HSE run on H6LiN3Na2 (P42/m), substitutional C impurity at the N site (C_N), on the crystallographic 8k site with (x, y, z) = (0.2, 0.72, 0.34) finished: ε(+1/0) − Ev = 1.66 eV, Ec − ε(+1/0) = 2.33 eV, ε(0/-1) − Ev = 2.90 eV, Ec − ε(0/-1) = 1.09 eV
r²SCAN run on Hf3Si2 (P4/mbm), neutral missing Si atom (v_Si), at the Si-rich extreme finished: unrelaxed defect formation energy = 3.65 eV
r2SCAN with HSE06 band edges run on orthorhombic Al2Mo3O12, interstitial H (H_i) finished: ZPL for capture of a valence-band hole (initial charge state 0) = 3.85 eV, Franck-Condon shift dFC for capture of a hole by a center of charge 0 = 1.19 eV, mean phonon energy Eph for capture of a hole by the 0 charge state = 81 meV, lower bound on the electron–phonon coupling strength (Huang–Rhys S) for hole capture at defect charge 0 = 14.8, classical hole capture barrier (q = 0) = 1.48 eV, vertical emission energy for radiative hole capture by the 0 state = 2.66 eV
DD-RSH-CAM run on K3NaO6Th2 (C2/c), missing O atom (v_O), 8f site, fractional coordinates 0.15, 0.27, 0.65 (remark: further charges may be stable) finished: ε(+2/+1) − Ev = 3.67 eV, Ec − ε(+2/+1) = 3.39 eV, ε(+1/0) − Ev = 5.28 eV, Ec − ε(+1/0) = 1.78 eV
r2SCAN+rVV10 with HSE06 band edges run on BaGeS4Si (P21/m), substitutional Ga impurity at the Ge site (Ga_Ge), at the allowed chemical potentials that minimize its formation energy finished: ΔHf (EF = E_VBM + Eg/2) = 1.34 eV
r²SCAN run on MoN (Pnma), (001) surface, ending in N over Mo finished: direction-averaged surface stress (tensile positive) = -4.6 N/m
HSE run on YCu2O4 (C2/c), (111) surface, ending in O over O and YO, from the bulk band edges finished: ionisation energy = 6.28 eV
r²SCAN run on andalusite (Al2O5Si), (110) slab, top layer 2 O, then half a layer of Al2Si2O2 and O finished: theoretical surface band gap = 3.80 eV
r²SCAN run on CoO6ScSm2 (P21/c) finished: minimum Co–O interatomic distance = 1.92 Å, minimum Sc–O interatomic distance = 2.06 Å, minimum Sm–O interatomic distance = 2.32 Å
r2SCAN with HSE06 band edges run on H6NaRuY (F-43m), missing Y atom (v_Y) (remark: further charges may be stable) finished: ZPL for capture of a valence-band hole (initial charge state -3) = 2.31 eV, Franck-Condon shift dFC for capture of a hole by a center of charge -3 = 0.38 eV, mean phonon energy Eph for capture of a hole by the -3 charge state = 62 meV, lower bound on the electron–phonon coupling strength (Huang–Rhys S) for hole capture at defect charge -3 = 6.1, classical hole capture barrier (q = -3) = 2.44 eV, vertical emission energy for radiative hole capture by the -3 state = 1.93 eV
r2SCAN+rVV10 run on (100) Ba2InLaTe5 surface (Cmc21), top layer Ba2InLaTe5, then Ba2InLaTe5 finished: specific surface energy = 0.74 J/m²
r²SCAN run on orthorhombic Bi2O5Si (Cmc21) finished: formation enthalpy = -1.99 eV atom⁻¹
r²SCAN run on 4H-CSi, B–vacancy defect pair (B_C–v_Si) (remark: B_C–v_Si(-1) can rearrange into a lower defect; B_C–v_Si(-2) can rearrange into a lower defect; B_C–v_Si can rearrange into a lower defect) finished: ε(-1/-2) − Ev = 1.98 eV
HSE run on (0001) DyNaSe2 surface (R-3m), top layer half a layer of Na, then Se, from the bulk band edges (remark: 4f levels left out) finished: ionisation energy = 3.58 eV
r²SCAN run on (001) PdSiTi surface (Pnma), top layer Ti, then Si finished: electron work function = 3.96 eV
HSE run on (112) CdMgTe2 surface (P-4m2), top layer CdMgTe2, then CdMgTe2, from the bulk band edges finished: ionisation energy = 6.05 eV
r2SCAN on a learned potential's paths run on face-centered tetragonal In, In vacancy diffusion, path: the easiest finished: migration energy = 0.18 eV
HSE run on (100) Ba2Li3N4Ta surface (C2/c), top layer Li, then Ba, from the bulk band edges finished: conduction band minimum below the vacuum level = -0.34 eV
HSE run on 15R-SZn, Zn self-interstitial (Zn_i) finished: ε(+2/+1) − Ev = 2.33 eV, Ec − ε(+2/+1) = 1.10 eV, ε(+1/0) − Ev = 2.47 eV, Ec − ε(+1/0) = 0.95 eV
r²SCAN run on Gd2Si2O7 (Pnma) finished: volume per atom = 13.2 A^3/atom [measured: Gd2Si2O7 (P-1): volume = 12.29 Å³/atom (diffraction)]
DD-RSH-CAM run on anosovite-type N5Ta3, substitutional Ru impurity at the Ta site (Ru_Ta), 8f site, fractional coordinates 0, 0.13, 0.56 finished: zero-phonon transition energy for electron capture by the q = 0 defect = 1.20 eV, relaxation energy for electron capture in charge state 0 = 0.45 eV, average phonon energy ⟨ħω⟩ for electron trapping at a defect of charge 0 = 69 meV, HR factor S, lower limit (e⁻ capture, charge state 0) = 6.5, classical electron capture barrier ΔEb (initial charge 0) = 0.31 eV, free-to-bound emission peak (radiative electron capture, initial q = 0) = 0.75 eV
r²SCAN run on (0001) O12S3Y2 surface (R-3c), top layer Y, then 3 O, from the bulk band edges finished: ionisation energy = 7.50 eV
r²SCAN run on (010) Cd3Dy surface (Cmcm), top layer 2 Cd, then Dy finished: specific surface energy = 0.94 J/m²
r²SCAN run on chalcopyrite BeSnAs2 (I-42d), (101) surface, ending in half a plane of As over Sn finished: outward relaxation of surface As atoms relative to the slab center = -0.30 Å
r2SCAN+rVV10 run on BN0.625P0.375 (P63/mmc), random alloy (remark: The cell didn't keep the structure that is given, since its atoms moved up to 1.5 Å from their sites, the atoms of one kind of site moved 0.48 Å together and it was strained by 20%, so its values are those of a distorted form) finished: mean bond length dav(B–N) = 1.46 Å, mean bond length dav(B–P) = 1.88 Å
r2SCAN with HSE06 band edges run on O4TiZr (P2/c), Ti self-interstitial (Ti_i) (remark: further charges may be stable) finished: number of unpaired electrons (q = +4) = 0.00, number of unpaired electrons (q = +3) = 1, number of unpaired electrons (q = +1) = 1, number of unpaired electrons (q = 0) = 0.00
HSE run on (010) MgO3Zn2 surface (Cc), top layer Zn2O2, then MgZnO2, from the bulk band edges finished: ionisation energy = 7.26 eV
r2SCAN with HSE06 band edges run on Mg2O3Zn (P-3m1), missing O atom (v_O), Wyckoff position 2d (1/3, 2/3, 0.83), most favorable growth conditions for the defect (remark: further charges may be stable) finished: ΔHf (EF = E_VBM + Eg/2) = 1.71 eV
HSE run on (001) As4CdSn2Zn surface (I-4), top layer half a layer of As, then ZnSn, from the bulk band edges finished: conduction band minimum below the vacuum level = 4.75 eV
r²SCAN run on (100) BaCoMnO5Y surface (Pm), top layer BaYO2, then CoMnO3 finished: electron work function = 1.83 eV
r2SCAN with HSE06 band edges run on CaZn(CO3)2 (R-3), O vacancy finished: number of unpaired electrons (q = +2) = 0.00, number of unpaired electrons (q = +1) = 1, number of unpaired electrons (q = 0) = 0.00, number of unpaired electrons (q = -1) = 1, number of unpaired electrons (q = -2) = 0.00
r²SCAN run on (100) HfNiZn5 surface (P4/mmm), top layer HfNiZn2, then 3 Zn finished: electron work function = 4.33 eV